compound; space group; system; method; remark; volume [Å³ per atom]; experiment
orthorhombic PbSnSSe; Pmmn, no. 59; -; GGA-PBEsol; -; 25.9; -
trigonal GaAgP2Se6; P-31c, no. 163; (0001) biaxial strain, ε = -1%; r2SCAN+D3(BJ); -; 23.1; unstrained GaAgP2Se6 (P-31c): volume = 23.44 Å³/atom (diffraction)
Zr2Si; I4/mmm; -; OFR2; -; 19.2; Zr2Si (I4/mcm): volume = 19.39 Å³/atom (diffraction)
γ-manganese(II) sulfide; P63mc, no. 186; under 6 GPa pressure; GGA-PBEsol; not the ground state; 12.2; MnS (F-43m) at ambient pressure: volume = 21.95 Å³/atom (diffraction)
orthorhombic Co6PdPt5; Immm, no. 71; (001) biaxial strain, ε = +1.6%; GGA-PBEsol; -; 13.1; -
Te3Se4; C2/m; at 6 GPa; r2SCAN+D3(BJ); -; 23.4; -
triclinic C6H10Br2HgN2S4; P-1, no. 2; -; PET-MAD-S 1.6+D3(BJ) (machine-learned potential); -; 14.0; volume = 14.02 Å³/atom (293 K, diffraction)
monoclinic La8Sb3As2S3; C2/m, no. 12; -; r²SCAN; -; 30.4; -
hexagonal TaMoS4; P-6m2, no. 187; -; LDA; -; 17.5; -
rhombohedral Ni2Co2PdSi10; R3m, no. 160; under 3 GPa pressure; PET-MAD-S 1.6 (machine-learned potential); -; 13.1; -
triclinic C19H14F6N2; P-1, no. 2; under 1.5 GPa pressure; rVV10; doubtful: the cell isn't fully relaxed; 9.1; C19H14F6N2 (P-1) at ambient pressure: volume = 10.38 Å³/atom (90 K, diffraction)
urea phase IV (CH4N2O); -; under 0.5 GPa pressure; HSE06+D3(BJ); doubtful: it relaxed to a cell whose proportions differ from the given one's by over 8%; 8.1; -
C2H4N2Se2; P21/c; at 0.5 GPa; PET-OMAD-S+D3(BJ) (machine-learned potential); -; 11.6; -
B19 PtV; -; +3.6% axial strain in the [100] direction; TM; -; 14.2; unstrained PtV (P4/mmm): volume = 14.08 Å³/atom (diffraction)
monoclinic PbMg3SrN4; Cm, no. 8; -; r²SCAN; -; 14.6; -
ZrWS4; P2/m; -; vdW-DF3-opt1; -; 19.2; -